Simulation summary

Calculations on NiAgIn4 [I422] (+0.5% biaxial strain in the (001) plane) with SevenNet-0 (machine-learned potential) yield a V/N of 21.3 Å3/atom.
With vdW-DF-cx, we obtain for tetragonal BaO2 [I4/mmm] (+2% biaxial strain in the (110) plane) a V/N of 17.0 Å3/atom. In experiments on unstrained BaO2 (I4/mmm), the volume is 16.52 Å³/atom (diffraction).
With r²SCAN, we obtain for Hf1 Ti2 [C2/m, #12] (under uniaxial strain of -2.4% in the [001] direction) an average DOS within approximately ±0.2 eV of the Fermi level of 0.965 states/eV per atom, an E_strained − E_unstrained of 4.791 meV per atom and a uniaxial stress (+ tensile, − compressive) of -3.187 GPa.
Calculations on C2 Nb1 Ta1 [P4/mmm, #123] with GGA-PBE yield a V/N of 11.2 Å3/atom.
Calculations on Mn1 Ni6 Pt1 [P4/mmm, #123] with r²SCAN yield an average DOS within approximately ±0.2 eV of the Fermi level of 1.478 states/eV per atom, a spin polarisation in the vicinity of the Fermi level of 39.58 % and a maximum spin magnetic moment on a single atom of 3.736 μB.
Calculations on Mg1 Se2 Zn1 [P3m1, #156] (P3m1 chemical order, 12% hetero-pairs) with SCAN yield a calculated band-gap energy of 1.93 eV.
Calculations on Al1 Hf2 Na1 O6 [P4/mmm, #123] with r²SCAN yield a V/N of 12.9 Å3/atom.
Calculations on Hg2 Se1 Te1 [R3m, #160] (P = 6 GPa) with Stillinger-Weber (force field) yield a min. optical phonon freq. at Γ (imag. as negative) of 40.58 1/cm.